When Ba3AgCd2In (space group Cmcm) is calculated with r2SCAN, the volume is 35 Å³/atom. When TiO(SO4) (Pnma) is measured, the volume is 12.95 Å³/atom (298 K, diffraction). When TiO(SO4) (space group Pna2_1, #33) is calculated with r2SCAN, the volume is 13 Å³/atom. Measurements on PoO2 (Fm-3m) find a volume of 14.93 Å³/atom (diffraction). We ran B3LYP on PoO2 (space group Fm-3m) and found that its volume is 14 Å³/atom. We ran r2SCAN on CuZn2AlTe4 (space group I-42m) and found that its volume is 28 Å³/atom. Experimentally, La(IO3)3 (Cc) has a volume of 15.54 Å³/atom (diffraction). We ran r2SCAN on La(IO3)3 (space group Cc, #9) and found that its volume is 16 Å³/atom. As measured, TaB2 (P6/mmm) has a volume of 8.81 Å³/atom (diffraction). We ran optB86b-vdW on AlB2-type TaB2 (space group P6/mmm) and found that its volume is 9 Å³/atom. We ran optB86b-vdW on LiCaN (space group Pnma, #62) and found that its volume is 14 Å³/atom. When Ag2In2Se3S (space group C2, #5) is calculated with r2SCAN+rVV10, the volume is 26 Å³/atom. We ran r2SCAN on SrRh2Ga2 (space group Fddd, #70) and found that its volume is 20 Å³/atom. We ran r2SCAN on Li2Ni2N (space group P4/mmm, #123) and found that its volume is 11 Å³/atom. We ran r2SCAN on Cu2FeGeSe4 (space group I-42m) and found that its volume is 22 Å³/atom. We ran r2SCAN+U on V4O5(PO4)2 (space group P1, #1) and found that its volume is 11 Å³/atom. We ran r2SCAN on MoPd7 (space group Fm-3m, #225) and found that its volume is 15 Å³/atom. Measurements on AgTe (Pnma) find a volume of 25.74 Å³/atom (diffraction). We ran optB86b-vdW on AgTe (space group C2/m, #12) and found that its volume is 28 Å³/atom. When Sr2PdPt2 (space group Immm, #71) is calculated with r2SCAN, the volume is 23 Å³/atom. When ThZrSb (space group I4/mmm, #139) is calculated with r2SCAN+rVV10, the volume is 27 Å³/atom. When Sr2GaSbO6 (space group R-3, #148) is calculated with r2SCAN+rVV10, the volume is 12 Å³/atom. When AlCl3 (space group C2/m, #12) is calculated with r2SCAN+rVV10, the volume is 28 Å³/atom. We ran r2SCAN on Al4SiO8 (space group P-1) and found that its volume is 10 Å³/atom. In the lab, Li6NBr3 (Fm-3m) shows a volume of 17.59 Å³/atom (diffraction). We ran r2SCAN on Li6NBr3 (space group P2_1/c, #14) and found that its volume is 18 Å³/atom. We ran HSE06 on Ga8As7P (space group F-43m, #216) and found that its volume is 23 Å³/atom. When LaReN3 (space group R-3c) is calculated with optB86b-vdW, the volume is 12 Å³/atom. Measurements on Ba2YGaTe5 (Cmc21) find a volume of 34.73 Å³/atom (153 K, diffraction). We ran r2SCAN+rVV10 on Ba2YGaTe5 (space group Cmc21) and found that its volume is 36 Å³/atom. When Tm3Ru2Ge3 (space group Cmcm) is calculated with PBEsol, the volume is 19 Å³/atom. As measured, Co (P63/mmc) has a volume of 11.07 Å³/atom (diffraction). When hcp Co (space group P6_3/mmc, #194) is calculated with r2SCAN, the volume is 11 Å³/atom. When TlLaS2 (space group R-3m, #166) is calculated with r2SCAN, the volume is 29 Å³/atom. We ran r2SCAN on Lu(SeO3)Cl (space group Pnma, #62) and found that its volume is 18 Å³/atom. We ran r2SCAN on Cu2TeBr (space group P4mm, #99) and found that its volume is 24 Å³/atom. We ran r2SCAN on PbNi2InO6 (space group R3, #146) and found that its volume is 11 Å³/atom. When CuAuS (space group Pbcm, #57) is calculated with r2SCAN, the volume is 20 Å³/atom. We ran r2SCAN on Bi2Ir2O7 (space group Fd-3m, #227) and found that its volume is 13 Å³/atom. When Cd2SeS (space group P3m1, #156) is calculated with HSEsol, the volume is 26 Å³/atom.